Computed values

formula	symmetry	case	functional	remark	result	experimental value
Pb4Fe3O8Br	P4/mmm	at 3 GPa	AM05	-	density of states within about 0.4 eV of the Fermi level 0.430 states/eV per atom; spin polarisation near the Fermi level -50.41 %; largest spin moment on one atom 3.598 μB	Pb4Fe3O8Br (P4/mmm) at ambient pressure: ordered moment 4.01 μB (for Fe, 10 K, neutron powder diffraction)
STeV	R-3m	-	rev-vdW-DF2	-	volume 21.2 Å³ per atom	-
GeRh2SiSr2	P4mm	(001) biaxial strain, ε = -1%	r²SCAN	doubtful	energy relative to the unstrained cell 2.180 meV/atom	-
Ga6NiSr	P4/mmm	in the unit cell of CaNiGa6	HSE	-	elastic constant C33 154.9 GPa; elastic constant C44 35.50 GPa; Poisson's ratio (Hill average) 0.278; longitudinal speed of sound in a polycrystal 4.667 km/s; transverse speed of sound in a polycrystal 2.589 km/s; elastic Debye temperature 328.2 K	-
HfMn2O8Te	Cmmm	FM	GGA-PBEsol	-	volume 11.1 Å³ per atom	-
O6ScV2	C2/m	-	SevenNet-0 (machine-learned potential)	-	volume 14.3 Å³ per atom	-
ordered Sc2Se1.5Te1.5	R-3m	-	mTASK	-	mean electron effective mass 0.67 electron masses	-
NiPtBi3	P21/m	at 4 GPa	HISS+SOC	-	calculated band gap 0.00 eV	-
F6RhZn	P3	-	LDA	doubtful: it includes the strain energy of another functional's geometry	energy relative to the R-3 order 48.04 meV/atom	-
Al5Co2Ta	I4/mmm	pressure: 6 GPa	TM	-	reflectance at 589 nm 56.09 %; refractive index at 589 nm 3.830; extinction coefficient at 589 nm 3.400; refractive index at 193 nm 1.739; extinction coefficient at 193 nm 2.683	-
ordered Sn0.75Ge0.25S	R3m	-	GGA-PBEsol	-	formation energy -0.40 eV per atom	-
Co3AgCu2	P3m1	-	mBEEF	-	density of states within about 0.2 eV of the Fermi level 0.721 states/eV per atom; spin polarisation near the Fermi level -61.68 %; largest spin moment on one atom 1.890 μB	-
AgF5Mg2	Cmcm	(001) biaxial strain, ε = -1%	r²SCAN	-	volume 12.2 Å³ per atom	-
AlCuZr	Imma	-	AM05	-	density of states within about 0.2 eV of the Fermi level 1.140 states/eV per atom	-
Mg6W	Fm-3m	-	PET-OMAD-S (machine-learned potential)	without LO-TO splitting	highest zone-center phonon frequency 360 cm⁻¹	-
Ge2Pb2Si	R3m	in the unit cell of Sn2SiGe2	TASK	-	density of states within about 0.2 eV of the Fermi level 0.144 states/eV per atom	-